Computed values

Crystal; Symmetry; System; Functional; Remark; Result; lab value
cubic Cs2TlAlCl6; Fm-3m; -; GLLB-SC; -; effective mass of electrons 0.51 mₑ; -
monoclinic C4OS5; Pc; under an applied pressure of 4 GPa; HSE12s; -; "computed smallest direct gap 2.096 eV; hole effective mass m_h* harmonically averaged over directions 1.243 mₑ"; -
orthorhombic Ge2H6O2S; Cmcm; -; r2SCAN+D3(BJ); -; atomic volume 14 A^3/atom; -
tetragonal Ti6IrCo; I4/mmm; -; LDA (VWN); -; computed bandgap energy 0.0 eV; -
cubic Sn3PbTe4; Pm-3m; under an applied pressure of 3 GPa; HSE; -; computed bandgap energy 0.0 eV; -
tetragonal Pd4NiCuGa2; P4/mmm; -; PET-OMat-S (machine-learned potential); -; lowest zone-centre optic mode frequency (negative when imaginary) 10.63 cm-1; -
orthorhombic Ti2Sb2TeSe; Imm2; under an applied pressure of 1.5 GPa; r²SCAN; -; "distance from Te to its farthest first-shell neighbor 2.964 Å; relative change in volume ΔV/V_0 -1.816 %"; -
tetragonal Sc5PdAl4; P4/mmm; -; GGA-PBEsol; without LO-TO splitting; highest Γ-point phonon frequency 290 cm-1; -
tetragonal Ca2Ag8BiSb; P-4m2; under +4.5% shear between [100] and [001]; DFT-LDA; -; mean density of states in a window of roughly ±0.4 eV centred on E_F 0.341 states/eV per atom; -
monoclinic Ru4Rh2NiAl7; C2/m; -; r2SCAN+rVV10; doubtful: it includes the strain energy of another functional's geometry; formation energy from the elements -0.9 eV atom⁻¹; -
Ga5InP4Sb2; P3m1; -; r2SCAN0; -; computed smallest direct gap 1.097 eV; -
tetragonal Sr2TaNbN2O4; P4cc; -; HSE; -; formation energy from the elements -2.5 eV atom⁻¹; -
cubic magnesium telluride (MgTe); F-43m; -4.5% uniaxial deformation along [111], cell otherwise fixed; r²SCAN; -; "absorption edge at α = 10 μm⁻¹ 4.179 eV; reflectance (589 nm) 17.49 %; optical constant n at 589 nm 2.438; 589 nm extinction coefficient 0.000; optical constant n at 193 nm 2.235; 193 nm extinction coefficient 2.124"; -
rhombohedral Nb2Ru3Sn2; R3m; -; mTASK; -; computed smallest direct gap 1.110 eV; -
tetragonal Nb5Mo3; P4/mmm; under an applied pressure of 5 GPa; GGA-PBEsol; doubtful: the k-mesh, or the interpolation on it, may be too coarse; mean density of states in a window of roughly ±0.2 eV centred on E_F 0.743 states/eV per atom; -
monoclinic MgZnZr2P4O16; C2/m; -; HSE; -; computed bandgap energy 5.4 eV; -
monoclinic NbW2Mo4; C2/m; uniaxial strain ε = +0.8% along [001]; GGA-PBEsol; doubtful; E_strain 0.883 meV atom⁻¹; -
tetragonal CuZrP2; P4/nmm; under an applied pressure of 6 GPa; mBEEF; -; mean density of states in a window of roughly ±0.2 eV centred on E_F 0.299 states/eV per atom; -
FeBiO4; I41/a; at 6 GPa; MACE-MPA-0 (machine-learned potential); doubtful: this method may have relaxed the cell to another structure than the given one; atomic volume 11 A^3/atom; -
monoclinic C14H24Ge2; C2/m; under an applied pressure of 2 GPa; sX-LDA; -; computed smallest direct gap 5.096 eV; -
rhombohedral Sc4AgMg2In; R-3m; -; PET-OMat-S (machine-learned potential); -; "elastic constant C44 23.57 GPa; isotropic Poisson ratio (VRH) 0.308; polycrystalline longitudinal elastic wave velocity v_l 4.719 km/s; polycrystalline transverse sound velocity 2.487 km/s; Debye temperature from elastic wave velocities 295.2 K"; -
TaO2; P21/c; -; rSCAN; -; computed smallest direct gap 0.702 eV; TaO2 (P42/mnm): band gap 0.3 eV (film, spectroscopic ellipsometry)
tetragonal Hf3TaFe4; P4/mmm; -; HSE; -; computed bandgap energy 0.0 eV; -
In4GaYN6; P3; -; GFN1-xTB (tight binding); -; atomic volume 13 A^3/atom; -